Formula	Symmetry	System	experimental value	Functional	Remark	Result
TiTaN2	P3m1	-	-	DFT-PBE	-	density of states within about 0.2 eV of the Fermi level 0.721 states/eV per atom; mean Fermi velocity 2.719 10⁵ m/s
AuGdAs	Pnma, #62	-	-	PBE+U	-	lattice constant a 7.071 Å; lattice constant b 4.193 Å; lattice constant c 8.791 Å
CuSbF4	Cmmm	at 12 GPa	-	LAK	-	theoretical band gap 0.00 eV
Sn2In2O7	Fd-3m, #227	at 6 GPa	-	DFT-r2SCAN	-	hole mass (harmonic mean over directions) 0.885 m_e
Al2NP	P3m1	-2% biaxial strain in the (0001) plane	-	DFT-PBEsol	-	energy relative to the unstrained cell 9.219 meV/atom; mean in-plane stress, positive in tension -5.006 GPa
WHfO4	Cmmm	-	-	DFT-PBE	doubtful: it includes the strain energy of another functional's geometry	energy of formation -2.44 eV/atom
Sn2MoS6	R-3, #148	under uniaxial strain of -1% in the [0001] direction	-	rev-vdW-DF2	-	volume 21.5 Å³/atom
MgZn3O4	P3m1	-2.4% biaxial strain in the (0001) plane	-	DFT-PBEsol	-	strain normal to the (0001) plane 2.427 %
SnC	P63/mmc	-	-	r2SCAN+D3(BJ)	-	energy of formation 1.28 eV/atom
MoSSe	P-6m2	+3.6% shear strain between [1-100] and [11-20]	MoSSe (P3m1): band gap = 1.96 eV (film, 1 layer, 13 K, scanning tunnelling spectroscopy)	GLLB-SC	-	theoretical band gap 0.96 eV
MgTiO3 (magnesium titanium trioxide)	P4mm, #99	-	-	DFT (LDA)	doubtful	hole mass (harmonic mean over directions) 1.523 m_e
CoV3	Pm-3n, #223	(001)-plane biaxial strain: -0.8%	-	SevenNet-0 (machine-learned potential)	-	volume 12.5 Å³/atom